formula & space group & system & expt. & functional & remark & result \\
\hline
monoclinic scandium dioxide (ScO2) & C2/m, no. 12 & (11-1) surface plane & - & r2SCAN+rVV10 & about 0.6 eV more on a face of like energy & semilocal electron affinity 2.38 eV; semilocal ionisation energy 6.34 eV \\
tetragonal Y2PbO & I-42d, no. 122 & (211) surface plane & - & DFT-r2SCAN & - & surface energy 0.70 J/m² \\
trigonal scandium tellurate (Sc2TeO6) & P321, no. 150 & - & - & DFT-r2SCAN & - & density 4.88 g/cm³; energy above competing phases -77 meV/atom; cohesive energy 5.74 eV/atom \\
rhombohedral Ba2SrTeO6 & R-3, no. 148 & - & - & QSGW with the vertex & - & band gap by QSGW with the vertex 6.76 eV; least direct gap by QSGW with the vertex 6.88 eV \\
hexagonal GdMgIn & P-62m, no. 189 & - & - & r2SCAN+rVV10 & - & energy of formation -0.49 eV per atom \\
tetragonal Ti2WHg & P4/mmm, no. 123 & (001) surface plane & - & DFT-r2SCAN & - & adsorption energy of H by r2SCAN -0.86 eV \\
orthorhombic La3FeO6 & Cmc21, no. 36 & - & - & DFT-r2SCAN & - & net moment 0.50 μB per atom \\
Fe5AlSi4 & P4/mmm & - & - & DFT-r2SCAN & - & volume 10.4 Å³ per atom \\
BaSm2O4 & Pnma & (001) surface & - & DFT-r2SCAN & - & surface energy 0.84 J/m² \\
orthorhombic LaGaO3 & Pnma & (101) surface & - & r2SCAN+rVV10 & perhaps lowered by a distortion & surface energy 1.72 J/m² \\
rhombohedral Sc6VO12 & R-3, no. 148 & - & - & DFT-r2SCAN & - & energy of formation -3.43 eV per atom \\
orthorhombic TaV3C2 & Imma, no. 74 & (010) surface plane & - & DFT-r2SCAN & - & work function 3.48 eV \\
tetragonal ZrNi15Sb4 & P4/mmm, no. 123 & - & - & DFT-r2SCAN & - & density 9.58 g/cm³; energy above competing phases 54 meV/atom; cohesive energy 4.41 eV/atom; states at Fermi level 0.75 per eV per atom \\
tetragonal VBe4 & I4/mmm, no. 139 & (105) surface plane & - & DFT-r2SCAN & perhaps lowered by a distortion & surface energy 2.40 J/m² \\
α-Sr2VO4 & - & - & Sr2VO4 (I4/mmm): band gap = 0.2 eV (film, optical conductivity) & HSEsol & - & computed band gap 2.17 eV \\
rhombohedral HgCd2O3 & R-3m, no. 166 & - & - & DD-r2SCANH with spin-orbit coupling & - & excess of the least direct gap over the band gap by DD-r2SCANH 0.17 eV \\